Simulation summary

rubidium cadmium iridium hydride (RbCdIrH$_{6}$) (space group F$\bar{4}$3m) / DFT (PBEsol) / formation energy: -0.10 eV/atom
Ga2GeTe4 (space group C2/m) / r2SCAN meta-GGA (remark: doubtful: this method may have relaxed the cell to another structure than the given one; without LO-TO splitting) / highest optical phonon frequency at Γ: 241 cm-1
CsRbMg$_{2}$Bi$_{2}$ intermetallic (space group P4mm) / DFT (PBEsol) / formation energy: -0.51 eV/atom
NbAu$_{2}$Zn$_{3}$ intermetallic (space group P4/mmm) / PET-OMat-S (machine-learned potential) (remark: without LO-TO splitting) / highest optical phonon frequency at Γ: 204 cm-1
AgPt$_{3}$ intermetallic (space group Pmmm) / DFT (PBEsol) / formation energy: 0.04 eV/atom
aluminum titanium oxide (Al$_{4}$TiO$_{8}$) (space group C2/m) / DFT (PBEsol) (remark: doubtful) / conduction-band effective mass: 1.89 m_e
YBiO2I2 (space group P4mm) / MACE-MPA-0+D3(BJ) (machine-learned potential) / bulk modulus B: 37 GPa
NiPd$_{4}$Al$_{5}$ intermetallic (space group P4/mmm) / PET-OMat-S (machine-learned potential) / bulk modulus B: 150 GPa
delta-Ni$_{2}$Al$_{3}$ / HSE06 hybrid DFT / formation energy: -0.68 eV/atom [measured: formation enthalpy -67.5 kcal/mol (298 K)]
magnesium telluride (space group R$\bar{3}$m), (0001) biaxial strain, ε = +0.5% / r²SCAN+D3(BJ) / E$_{strain}$: 0.427 meV/atom / avg. in-plane stress (+ = tension): 0.418 GPa
potassium gold telluride (KAuTe) (space group F$\bar{4}$3m) / DFT (PBEsol) / frequency of the lowest Γ-point optical mode (negative values denote imaginary frequencies): 33.94 cm-1
calcium manganese oxide (CaMn$_{3}$O$_{6}$) (space group R3) / DFT (PBEsol) / V/N: 10.2 Å³/atom [measured: CaMn3O6 (P21/c): volume 10.85 Å³/atom (diffraction)]
strontium titanium ruthenium oxide (Sr$_{2}$TiRuO$_{6}$) (space group I4/m), at 5 GPa / HSE06 hybrid DFT / calculated E$_{gap}$: 0.00 eV
Hg$_{3}$BeTeS$_{3}$ (space group R3m), under uniaxial strain of -0.8% in the [1$\bar{1}$00] direction / HSE06 hybrid DFT / a: 8.102 Å / lattice parameter c: 10.33 Å / ρ: 7.038 g/cc / mean nearest-neighbour distance: 2.308 Å / minimum distance from Hg to its nearest neighbors: 2.486 Å / longest Hg bond length in the first coordination shell: 2.737 Å
PtWS$_{3}$Te (space group P3m1) / r²SCAN+rVV10 / frequency of the lowest Γ-point optical mode (negative values denote imaginary frequencies): 23.83 cm-1
CsK2Cu3As2 (space group R-3m) / HSE06 hybrid DFT / calculated E$_{gap}$: 1.99 eV
YPt$_{2}$Pd intermetallic (space group P4/mmm) / DFT-LDA / calculated E$_{gap}$: 0.00 eV
lanthanum scandium tin nitride (La$_{2}$ScSnN) (space group P4/mmm) / TM (remark: doubtful: the average over energy may be far from the value at the Fermi level itself, and can even change the other way) / electronic DOS in a window of about ±0.2 eV centered on the Fermi energy: 0.889 states/eV per atom
Rb$_{2}$AuBi intermetallic (space group Cmcm) / HSE06 hybrid DFT / frequency of the lowest Γ-point optical mode (negative values denote imaginary frequencies): 26.71 cm-1
rubidium palladium sulfide (Rb$_{2}$PdS$_{2}$) (space group Immm), at the lattice parameters of K$_{2}$PdS$_{2}$ / CAM-B3LYP / calculated lowest direct bandgap: 5.859 eV
NiAl (space group P213) / DFT (PBEsol) / bulk modulus B: 166 GPa [measured: NiAl (Pm-3m): bulk modulus 166 GPa]
SrGeAs2O8 (space group C2/m) / AM05 (remark: doubtful) / reciprocal of the direction-averaged inverse hole effective mass: 2.029 m_e
lanthanum yttrium tantalum oxide (LaYTa$_{2}$O$_{8}$) (space group P2), (001) in-plane biaxial strain of +2.4%, no out-of-plane cell relaxation / r2SCAN meta-GGA / calculated lowest direct bandgap: 4.682 eV
LaCd$_{5}$ intermetallic (space group P6/mmm) / DFT (PBEsol) / electronic DOS in a window of about ±0.2 eV centered on the Fermi energy: 0.442 states/eV per atom / G$_{VRH}$: 31.03 GPa / VRH Young's modulus: 80.43 GPa / elastic stiffness c11: 98.25 GPa / elastic stiffness c12: 48.47 GPa / elastic stiffness c13: 46.09 GPa